Computed values

Al5P3As2 in Cm, Sb substituting for P (site 2 of 3), 1 in 15 by DD-RSH-CAM+SOC => calculated widest gap near the Fermi level 2.098 eV, calculated gap between filled and empty levels 2.098 eV
β-CuCNS in P63mc, Te-for-Cu substitution, substitution level 1/8 by PBEsol => calculated widest gap near the Fermi level 1.280 eV, calculated gap between filled and empty levels 0.070 eV; vs measured: undoped CuCNS (P63mc): band gap = 3.6 eV
monoclinic Cu2CdSnS3Se in Cm, neutral vacancy on the Cu sublattice, 32-atom supercell by r2SCAN => calculated widest gap near the Fermi level 0.492 eV, calculated gap between filled and empty levels 0.000 eV
trigonal MgCdZn4S6 in P3m1, neutral Mg-on-Zn antisite (site 3 of 4), 36-atom supercell by B3LYP => calculated widest gap near the Fermi level 3.269 eV, calculated gap between filled and empty levels 3.269 eV
orthorhombic CaFeGaO4 in Cmcm, neutral Li at an interstitial site, 28-atom supercell by N12 => calculated widest gap near the Fermi level 1.012 eV, calculated gap between filled and empty levels 0.000 eV
alpha-PbO2-type SnO2 in Pbcn by HSE06 => calculated widest gap near the Fermi level 3.217 eV, calculated gap between filled and empty levels 3.217 eV; vs measured: SnO2 (Pbcn): band gap = 3.74 eV (film, optical transmission)
perovskite LaZrNO2, neutral vacancy on the O sublattice, 40-atom supercell by r2SCAN => calculated widest gap near the Fermi level 1.315 eV, calculated gap between filled and empty levels 0.277 eV; vs measured: undoped LaZrNO2 (Pnma): band gap = 2.8 eV
ScAsSe in Pnma, I substituting for Se, 1 in 8 by HSE06 => calculated widest gap near the Fermi level 0.297 eV, calculated gap between filled and empty levels 0.000 eV
CuPN2 in I-42d by AK13 => calculated widest gap near the Fermi level 2.159 eV, calculated gap between filled and empty levels 2.159 eV
Cd2Zn5S5Te2 in R3m by r2SCAN => calculated widest gap near the Fermi level 0.566 eV, calculated gap between filled and empty levels 0.566 eV
Sr3V2O8 in R-3m by sX-LDA => calculated widest gap near the Fermi level 5.220 eV, calculated gap between filled and empty levels 5.220 eV; vs measured: band gap = 3.45 eV (powder, 295 K, UV-visible diffuse reflectance)
BeCN2 in I-42d, As substituting for N, 1 in 24 by MS0 => calculated widest gap near the Fermi level 3.371 eV, calculated gap between filled and empty levels 3.371 eV
powellite (CaMoO4) by HSE06 => calculated widest gap near the Fermi level 5.048 eV, calculated gap between filled and empty levels 5.048 eV; vs measured: band gap = 3.79 eV (tetragonal scheelite, powder, UV-vis diffuse reflectance)
tetragonal CsLiMgS2 in I-4m2, neutral vacancy on the Cs sublattice, 25-atom supercell by DSH => calculated widest gap near the Fermi level 4.367 eV, calculated gap between filled and empty levels 1.076 eV, net spin moment of the cell 1 μB, largest spin moment on one atom 0.189 μB
orthorhombic Cu2ZnGeS2Se2 in Fmm2, neutral Cu-on-S antisite, 40-atom supercell by LDA => calculated widest gap near the Fermi level 0.282 eV, calculated gap between filled and empty levels 0.000 eV; vs measured: Cu2ZnGeS2Se2 (alloy, I-4): band gap = 1.69 eV (film, external quantum efficiency edge)
orthorhombic ordered ZnSe0.75Te0.25 in Pmm2 by LDA => calculated widest gap near the Fermi level 1.096 eV, calculated gap between filled and empty levels 1.096 eV
layered antiperovskite Na4OI2, Se-for-I substitution, substitution level 1/10 by HSEsol => calculated widest gap near the Fermi level 3.244 eV, calculated gap between filled and empty levels 0.000 eV, net spin moment of the cell 1 μB, largest spin moment on one atom 0.295 μB
monoclinic ScCuSe2 in P2/m, I-for-Se substitution (next to 2 Cu and 3 Sc), substitution level 1/16 by HSE06 => calculated widest gap near the Fermi level 1.076 eV, calculated gap between filled and empty levels 0.000 eV
B3N2P in C222 by HISS => calculated widest gap near the Fermi level 3.054 eV, calculated gap between filled and empty levels 3.054 eV
orthorhombic LaAuS2 in Pbcm by MS1 => calculated widest gap near the Fermi level 1.427 eV, calculated gap between filled and empty levels 1.427 eV
tetragonal YGa6AlN8 in P-42m by PBEsol => calculated widest gap near the Fermi level 1.735 eV, calculated gap between filled and empty levels 1.735 eV
wurtz-stannite Ag2CdSnS4 by MS0 => calculated widest gap near the Fermi level 0.682 eV, calculated gap between filled and empty levels 0.682 eV
tetragonal BaLa2ZnS5 in I4/mcm, Hf-for-La substitution, substitution level 1/8 by revM06 => calculated widest gap near the Fermi level 1.709 eV, net spin moment of the cell 1 μB, largest spin moment on one atom 0.442 μB
CuInTe2 in I-42d, Ti substituting for In, 1 in 10 by r2SCAN+D3(BJ)-ATM => calculated widest gap near the Fermi level 0.560 eV, calculated gap between filled and empty levels 0.560 eV; vs measured: undoped CuInTe2 (I-42d): band gap = 0.95 eV
trigonal ordered HfS1.5Se0.5 in P3m1, As-for-S substitution (site 1 of 3), substitution level 1/12 by vdW-DF2 (remark: doubtful) => calculated widest gap near the Fermi level 0.366 eV
1T-HfS2, Te-for-Hf substitution, substitution level 1/9 by revPBE0 => calculated widest gap near the Fermi level 2.831 eV, calculated gap between filled and empty levels 2.831 eV; vs measured: undoped HfS2 (1T layered, P-3m1): band gap = 2.0 eV
monoclinic BaSr2CaTe4 in P2/m by r2SCAN0 => calculated widest gap near the Fermi level 3.250 eV, calculated gap between filled and empty levels 3.250 eV
Cs3MnI5 in I4/mcm by HSE06 => calculated widest gap near the Fermi level 4.312 eV, calculated gap between filled and empty levels 4.312 eV, largest spin moment on one atom 4.597 μB
trigonal RbAg3Se2 in P-3m1, neutral interstitial Se, 36-atom supercell by HSE06 => calculated widest gap near the Fermi level 1.482 eV, calculated gap between filled and empty levels 0.513 eV, net spin moment of the cell 2 μB, largest spin moment on one atom 0.746 μB
ordered SnS1.5Se0.5, nanosheet by HSE06 => calculated widest gap near the Fermi level 2.084 eV, calculated gap between filled and empty levels 2.084 eV
tetragonal BaWO4 by HSE06 => calculated widest gap near the Fermi level 6.419 eV, calculated gap between filled and empty levels 6.419 eV
orthorhombic Ge9Si5 in Imm2, B-for-Ge substitution (site 1 of 9), substitution level 1/18 by HSE06 => calculated widest gap near the Fermi level 0.733 eV, calculated gap between filled and empty levels 0.000 eV